Calculated properties

Crystal  Space group  System  Method  Remark  Result  experiment
trigonal Ir<sub>2</sub>LaP<sub>2</sub>Sr  P-3m1, trigonal  -  HSE06  -  wavenumber of the lowest-lying optical phonon at the Brillouin zone centre (negative if imaginary) 56.83 cm⁻¹  -
tetragonal P<sub>4</sub>SiSnZn<sub>2</sub>  I-4, tetragonal  -  PBEsol  -  m<sub>e</sub>* 0.39 m₀  -
monoclinic LiNb<sub>3</sub>O<sub>8</sub>  Cm, monoclinic  at 4 gigapascals  r2SCAN  -  unit-cell parameter a 12.83 angstrom; lattice parameter b 3.813 angstrom; cell length c 6.657 angstrom; density 4.434 g/cm3; average nearest-neighbour interatomic distance 1.866 angstrom; shortest bond length from Li to its first coordination sphere 1.839 angstrom  -
orthorhombic Mg<sub>2</sub>NiO<sub>3</sub>  Immm, orthorhombic  -0.5% uniaxial deformation along [100]  OFR2  -  net spin moment 0.00 μ_B/atom  -
tetragonal Al<sub>3</sub>InSb<sub>4</sub>  I-42m, tetragonal  -1% biaxial strain parallel to (100)  r2SCAN  without LO-TO splitting  ω<sub>max</sub>(Γ) 330 cm⁻¹  -
hexagonal AgAuCs<sub>6</sub>O<sub>2</sub>  P-6m2, hexagonal  -  HSE06  -  calculated bandgap 2.37 eV  -
orthorhombic Cu<sub>5</sub>Pd<sub>3</sub>  Cmmm, orthorhombic  +2.4% uniaxial deformation along [001]  SevenNet-0 (machine-learned potential)  doubtful: it relaxed to a cell whose proportions differ from the given one's by over 8%  wavenumber of the lowest-lying optical phonon at the Brillouin zone centre (negative if imaginary) 56.42 cm⁻¹  -
cubic AlCo<sub>2</sub>Mn  Fm-3m, cubic  -  PBEsol  -  formation energy per atom -0.36 eV per atom  AlCo2Mn (alloy, Pm-3m): formation enthalpy -110.4 kJ/mol (298 K, high-temperature direct synthesis calorimetry)
CaScGe2  Amm2  -  MACE-MPA-0 (machine-learned potential)  -  wavenumber of the lowest-lying optical phonon at the Brillouin zone centre (negative if imaginary) 81.59 cm⁻¹  -
tetragonal F<sub>4</sub>LiMgTl  I4mm, tetragonal  -  optB88-vdW  -  m<sub>e</sub>* 0.59 m₀  -
hexagonal AuC<sub>2</sub>CuV<sub>4</sub>  P-6m2, hexagonal  -  PBEsol  -  average volume per atom 11.6 Å^3/atom  -
orthorhombic O<sub>6</sub>PdPt<sub>2</sub>Sr  Cmmm, orthorhombic  +1.5% biaxial strain parallel to (100)  r2SCAN  -  E<sub>strain</sub> 5.495 meV atom⁻¹; mean biaxial stress (tension positive) 4.594 GPa  -